DFT results

NbGe2 in P6222 was studied in PBEsol, where its volume equals 16 Å³/atom.
N substituting for O (NO) (site 2 of 2) in ordered In1.5Ga0.5O3 in R3 (1 out of 24) was studied in PBE (remark: doubtful), where its energy of substitution equals 4.9 eV.
The (11-20) surface of SnSi3C4 in R3m (8.1 Å film) was studied in HSEsol (remark: doubtful: the step to a band edge, which was taken from another method's bands, may not hold here), where its computed min. direct gap equals 0.962 eV.
Within PET-MAD-S 1.6 (machine-learned potential), a (110) slab of antifluorite Li2S (d_slab = 4.0 Å) is found to have an E_surf of 0.6 J/m².
Within PBEsol, Pt3PdGe2Si2 in Pm is found to have a density of electronic states g(E) within roughly 0.4 eV on either side of the Fermi level of 0.260 states/eV per atom.
Within SevenNet-0 (machine-learned potential), TaNbAsP in Imm2 is found to have a volume of 17 Å³/atom.
Within rSCAN, Mg2Ge2C2SeS in Fmm2 (remark: doubtful) is found to have a hole effective mass (harmonic mean over directions) of 0.822 m₀.
Within WC, a (111) slab of Cr in Im-3m (d_slab = 6.5 Å) is found to have an electron work function of 4.3 eV. In experiments on Cr (Im-3m), the work function is 4.5 eV.
Within PBE, a free-standing 2D crystal of WS2 is found to have an electron affinity of 3.8 eV.
Within PBE+D3, Li substituting for Zn in MgZnTe2 in R3m (1 in 7) is found to have a computed widest gap in the density of states around EF of 1.634 eV and a computed HOMO-LUMO gap of 0.000 eV.
Within optB88-vdW, a neutral Br vacancy (site 2 of 6) in PbBr2 in P3m1 (36-atom cell, Br-rich) (remark: doubtful: it includes the strain energy of another functional's geometry) is found to have a formation energy E_f of 3.1 eV.
Within PBEsol, Pd2Al3 in C2/m (-1.5% biaxial strain in the (11-20) plane) is found to have a density of electronic states g(E) within roughly 0.4 eV on either side of the Fermi level of 0.249 states/eV per atom.
Within PBE, Pb2ZrTiO6 in Pmm2 is found to have a lattice constant a of 4.034 Å, a unit cell dimension b of 7.987 Å, a mass density of 7.520 g cm⁻³, a mean NN distance of 2.044 Å and a mean bond length at the Pb site for 8-fold coordination of 2.719 Å.
The (100) surface of MgSiO3 in C2/m (20.8 Å film) was studied in HSE06@PBE, where its computed energy gap equals 5.0 eV. Measurements on bulk MgSiO3 (enstatite, Pbca) find a band gap of 8.8 eV (300 K, normal-incidence specular reflectance).
Ti2N in I41/amd was studied in LDA, where its density of electronic states g(E) within roughly 0.2 eV on either side of the Fermi level equals 0.406 states/eV per atom.
Within PBE, I substituting for S (IS) in a sheet of TaS2 (1 out of 24) is found to have a density of electronic states g(E) within roughly 0.4 eV on either side of the Fermi level of 0.531 states/eV per atom.
A neutral Pt antisite on the Bi site (PtBi) in La3Pt3Bi4 in I-43d (relative to the pure elements, supercell of 40 atoms) was studied in optB88-vdW (remark: doubtful: it includes the strain energy of another functional's geometry), where its formation energy E_f equals 0.4 eV.
Al2NP in P3m1 was studied in PBEsol, where its lattice constant a equals 3.455 Å, its lattice parameter c equals 5.780 Å, its mass density equals 2.749 g cm⁻³, its mean NN distance equals 2.024 Å and its minimum nearest-neighbour distance equals 1.898 Å.
Within MACE-MPA-0 (machine-learned potential), Al substituting for Hf (AlHf) in HfC in P63/mmc (1 out of 16) is found to have an energy of substitution of 2.6 eV.
Within PBE, the (11-20) surface of InAuNiSn in P3m1 (8.4 Å film) is found to have an electron work function of 4.3 eV.
ZrCuSi2 in P4/nmm (-1% biaxial strain in the (001) plane, indexed on the ordered cell) was studied in PBE, where its lattice constant a equals 3.673 Å and its lattice parameter c equals 9.180 Å.
A (100) slab of ordered Ga0.8Al0.2Sb in Imm2 (d_slab = 6.5 Å) was studied in HSE06, where its electron affinity equals 4.5 eV.
A (10-10) slab of PdAuSn2 in P-3m1 (d_slab = 7.3 Å) was studied in PBE (remark: doubtful: the k-mesh, or the interpolation on it, may be too coarse), where its density of electronic states g(E) within roughly 0.2 eV on either side of the Fermi level equals 0.451 states/eV per atom.
Within r2SCAN, a (10-10) slab of PtAu in R-3m (d_slab = 4.1 Å) is found to have an electron work function of 5.6 eV.
ordered InTe0.5Se0.5 in Cm was studied in r2SCAN+D3(BJ), where its computed min. direct gap equals 0.706 eV.
Ti6Mo6Al23Ga in Imm2 was studied in SCAN, where its density of electronic states g(E) within roughly 0.4 eV on either side of the Fermi level equals 0.574 states/eV per atom.
A sheet of 3R-MoSSe in R3m (4 layers) was studied in HSE03 (remark: doubtful: the step to a band edge, which was taken from another method's bands, may not hold here), where its computed energy gap equals 0.2 eV. In the lab, MoSSe (P3m1) shows an optical gap of 1.68 eV (film, 1 layer, photoluminescence).
The (110) surface of In in Im-3m (5.4 Å film) was studied in PBE, where its electron work function equals 4.0 eV. Experiment gives In (tetragonal, I4/mmm) a work function of 4.12 eV.
Within PBE, a (11-20) slab of NaInF4 in R-3m (d_slab = 5.8 Å) is found to have an electron affinity of 4.5 eV.
A neutral vacant H site (VH) (site 2 of 2) in a sheet of CaH4CdO4 (supercell size: 20 atoms) was studied in RPBE (remark: doubtful), where its ionization potential equals 4.7 eV.
Ag2MgC2O6 in P-1 was studied in PBEsol, where its volume equals 11 Å³/atom.
InGa5As6 in Pm was studied in MACE-MPA-0 (machine-learned potential), where its shear modulus (VRH average) equals 27.89 GPa and its isotropic Young's modulus in the Voigt–Reuss–Hill (VRH) scheme equals 72.24 GPa.